monoclinic ordered Ga0.75Al0.25N (Cm) | LDA | unit-cell parameter a 11.56 Å | unit-cell edge length b 3.140 Å | unit-cell parameter c 5.435 Å | density 5.569 g/cc | mean NN distance 1.906 Å | β (conventional cell) 118.0 deg
matlockite (PbFCl) (P4/nmm) | AM05 | average volume per atom 20.4 Å^3/atom [experiment: volume = 20.32 Å³/atom (diffraction)]
rhombohedral VAlO3 (R32), +1.5% biaxial strain in the (0001) plane | SCAN | net magnetic moment μ 0.40 Bohr magnetons per atom
B2 W0.5Mo0.5, started as CsCl type | r2SCAN | calculated E_gap 0.00 eV
PtWSe4 (P2/m), at 2 GPa | LDA | density of states within about 0.2 eV of the Fermi energy 0.553 states/eV per atom
monoclinic Hg7SeSTe5 (Cm), +0.75% biaxial strain in the (001) plane | SCAN | E_strained − E_unstrained 0.848 meV/atom | average in-plane normal stress (+ tensile, − compressive) 0.567 GPa
rock-salt MgSe, -0.75% uniaxial strain along [110] | r2SCAN | E_strained − E_unstrained 0.418 meV/atom | uniaxial stress (+ tensile, − compressive) -0.877 GPa
trigonal Sn5Ge3Si4 (P3m1), -4.5% uniaxial strain along [1-100], other dimensions held | GFN1-xTB (tight binding) | E_strained − E_unstrained 14.62 meV/atom | uniaxial stress (+ tensile, − compressive) -3.819 GPa
trigonal TiSi4C4Sn (P3m1) | PET-MAD-S 1.6 (machine-learned potential) | lowest optical phonon frequency at Γ (imaginary shown as negative) -33.20 1/cm
Fe2Mn3Ni3 (Pmmm) | PET-OMat-S (machine-learned potential) | Hill shear modulus 83.24 GPa | E_VRH 197.2 GPa
Cd2GeSiO6 (R3) | PBE | average electron effective mass 0.23 m0
tetragonal TiRu (P4/nmm) | PBEsol | density of states within about 0.2 eV of the Fermi energy 0.839 states/eV per atom | Fermi velocity averaged over the Fermi surface 3.280 10⁵ m/s